First-principles data

PET-OMAD-S (machine-learned potential) run on tetragonal Na₂HgGeSe₄ (I-42m) finished: volume = 23.6 Å³/atom
r²SCAN run on tetragonal MgZnO₂ (P4/mmm), ε_[110] = -1%, uniaxial finished: volume = 9.5 Å³/atom
MACE-MPA-0 (machine-learned potential) run on cubic PtAg₃ (Pm-3m) finished: lowest optical phonon at the zone centre (negative if imaginary) = 98.49 cm⁻¹
PBEsol run on rhombohedral LiAuH₂ (R-3m), ε_[0001] = -3%, uniaxial finished: energy relative to the unstrained cell = 2.774 meV/atom, uniaxial stress, positive in tension = -2.933 GPa
LDA (VWN) run on phi-AgIn₂ (I4/mcm), under biaxial strain of -2% in the (001) plane finished: calculated band gap = 0.00 eV; vs measured: unstrained AgIn2 (C16, I4/mcm): band gap 0 eV (a metal, no gap)
r²SCAN run on L10 CoPt, under uniaxial strain of +2% in the [001] direction, other dimensions fixed finished: density of states within about 0.2 eV of the Fermi level = 0.748 states/eV per atom, mean Fermi velocity = 4.673 10⁵ m/s, spin polarisation near the Fermi level = -60.13 %, largest spin moment on one atom = 2.184 μB, energy relative to the unstrained cell = 4.985 meV/atom, uniaxial stress, positive in tension = 5.704 GPa; vs measured: CoPt (P4/mmm): ordered moment 1.7 μB (for Co, on a powder)
Stillinger-Weber (force field) run on trigonal Cd₅HgTe₆ (P3m1) finished: volume = 33.9 Å³/atom
rSCAN run on rhombohedral RbNaSn₂Cl₆ (R3), at the lattice parameters of KNaSn₂Cl₆ finished: calculated smallest direct gap = 3.472 eV
vdW-DF-C09 run on LaWN2 (P4/mmm) (remark: without LO-TO splitting) finished: highest zone-center phonon frequency = 630 cm-1
PBEsol run on tetragonal YTi₂Rh₃ (P4/mmm) finished: volume = 16.1 Å³/atom
HSE06 run on tetragonal BeGaAlSe₄ (I-4), under biaxial strain of -1.6% in the (001) plane finished: calculated smallest direct gap = 2.910 eV, energy relative to the unstrained cell = 3.042 meV/atom, mean in-plane stress, positive in tension = -1.386 GPa
HSE06 run on orthorhombic Al₅P₄As (Imm2), under an applied pressure of 2 GPa finished: calculated band gap = 2.08 eV
r²SCAN run on monoclinic Cu₂HgSnSTe₃ (Cm), under an applied pressure of 4.5 GPa finished: lattice constant a = 8.383 Å, lattice constant b = 8.426 Å, lattice constant c = 7.187 Å, density = 6.898 g/cm³, mean distance to the nearest neighbour = 2.413 Å, shortest distance from Te to its first shell of neighbours = 2.515 Å
PBEsol run on cubic CaMg₇Se₈ (F-43m) finished: bulk modulus = 46 GPa
r²SCAN run on cubic Mg₇ZnGe₄ (P-43m) finished: formation energy = -0.29 eV/atom
PBEsol run on tetragonal KAlS₂ (I-4m2) finished: hole mass (harmonic mean over directions) = 1.076 m_e, shear modulus (Hill average) = 23.61 GPa, Young's modulus (Hill average) = 60.02 GPa, elastic constant C11 = 112.8 GPa, elastic constant C12 = 4.38 GPa